formula, symmetry, case, functional, remark, result, experimental value
(100) Ba2CuSi surface, Cmcm, -, r2SCAN, -, work function 2.59 eV, -
GdSI, Pmmn, -, r2SCAN+D4, -, volume 35.7 Å³/atom, -
CsNaPd4Ge4, Pmc21, -, r2SCAN, -, formation energy -0.45 eV/atom, -
CaLa2S3F2, P4/nmm, -, HSE06, -, calculated least direct gap 2.23 eV, -
monoclinic LaNbO4, -, -, HSE06, -, calculated band gap 5.26 eV, "band gap = 4.35 eV (monoclinic fergusonite, powder, UV-vis diffuse reflectance)"
Ga3AlAs4, P63mc, -, HSE06, -, calculated least direct gap 1.68 eV, "Ga0.75Al0.25As (alloy, F-43m): band gap = 1.81 eV (film, 300 K, direct, reflectivity)"
SrPdAs, P63/mmc, -, r2SCAN, -, formation energy -1.08 eV/atom, -
atom of indium dislodged from its site in a GaP lattice held at +1% strain, -, -, VASP (LDA), -, displacement threshold 12.2 eV; energy of the Frenkel pair 5.84 eV; barrier against return 0.296 eV; pair's relaxation volume -1.79 Å³, -
RbYZnTe3, Cmcm, interstitial H, "r2SCAN+rVV10, against HSE06's band edges", -, "defect's donor level, below the conduction-band bottom 1.21 eV; defect's acceptor level, above the valence-band top 0.89 eV; defect's deepest level, from the nearer band edge 0.89 eV", -
(001) ZrGeTe surface, I4/mmm, -, r2SCAN+rVV10, -, work function 4.87 eV, -
scheelite-type CaMoO4, I41/a, -, r2SCAN, -, electronic permittivity by r2SCAN 3.75, -
K5Na(IO3)6, P3, -, r2SCAN, -, magnetic moment 0.00 μB/atom, -
CrSiO5, Cmc21, -, r2SCAN+rVV10, -, formation energy -2.23 eV/atom, -
TaO2F, P4/mmm, -, r2SCAN+rVV10, -, density 6.41 g/cm³; energy above competing phases 131 meV/atom; cohesive energy 6.86 eV/atom, -
(10-12) AcCuSn surface, P63/mmc, -, r2SCAN, -, adsorption energy of whole CH4 in r2SCAN -0.20 eV, -
PbCd(BO3)2, R-3, -, r2SCAN+rVV10, -, magnetic moment 0.00 μB/atom, -
Ni4CdB4, Pmmn, -, r2SCAN, -, volume 9.2 Å³/atom, -
"CuInSe2–CuGaSe2 mixed crystal with 30% CuGaSe2 and Li impurities at a density of 10^19 cm⁻³ (growth conditions: 580 °C, anion share 1, copper share 0.75)", -, -, our DFT code (r2SCAN), -, acceptor level 0.0393 eV, -
vacancy-ordered double perovskite Cs2SnCl6, Fm-3m, (110) surface, r2SCAN+rVV10, -, surface energy 0.21 J/m2, -
YCuAs2, P4/nmm, -, r2SCAN, -, volume 18.7 Å³/atom, "volume = 18.67 Å³/atom (293 K, diffraction)"
Pd6Ge2P, P-6, -, r2SCAN, -, magnetic moment 0.00 μB/atom, -
ThZrO2Se2, P4mm, -, optB86b-vdW, -, volume 17.1 Å³/atom, -
CaNbN2, R-3m, -, r2SCAN, -, formation energy -1.38 eV/atom, -
Rb2CuRhCl6, P-3m1, hydrogen at an interstitial site (H_{i}), "r2SCAN+rVV10, against HSE06's band edges", -, "defect's donor level, below the conduction-band bottom 1.07 eV; defect's acceptor level, above the valence-band top 0.74 eV; defect's deepest level, from the nearer band edge 0.74 eV", -
"SiGe alloy (Ge fraction: 45%, dopant: Ga, doping level: 10^20/cm³, growth temperature: 600 °C)", -, -, "HSE (25% exact exchange in Si, 33% in Ge) defect energies with mass action", an upper limit, log10 of the compensating charge per cm³ 12, -
(110) Ni2SbAs2P surface, Pm, -, RPBE, -, adsorption energy of C by RPBE 3.35 eV; adsorption energy of CH3 by RPBE 0.33 eV; adsorption energy of C less that of CH3 by RPBE 3.02 eV, -
(001) chalcostibite CuSbS2 surface, -, -, PBE, -, ionization potential 5.24 eV, CuSbS2 (Pnma): ionisation energy = 4.98 eV (XPS)
IF5, I4mm, -, vdW-DF-cx, -, density 3.26 g/cm³; energy above competing phases 23 meV/atom, IF5 (C2/c): density = 3.678 g/cm³ (273.15 K)
YAuSe2, Pnma, -, r2SCAN+rVV10, -, calculated band gap 1.95 eV, -
(131) TbCoGe2 surface, Cmcm, -, "PET-MAD, on a structure that it relaxed and DFT didn't", -, "adsorption energy of CH3 by a learned potential, which relaxed the structure 0.03 eV", -
Mn3ZnAl4, P4/nmm, -, r2SCAN, the magnetic order is undecided, largest atomic moment 3.12 μB; magnetisation 0.00 T; size of the spin polarisation at Fermi level 0.0 %; lead of parallel spins over the best other order -24 meV per magnetic atom, -
(110) Th3Cu4Sn4 surface, Immm, -, r2SCAN, "on (110), with the saddle 0.12 eV below the gas", barrier to splitting gaseous NH3 in r2SCAN 0.00 eV, -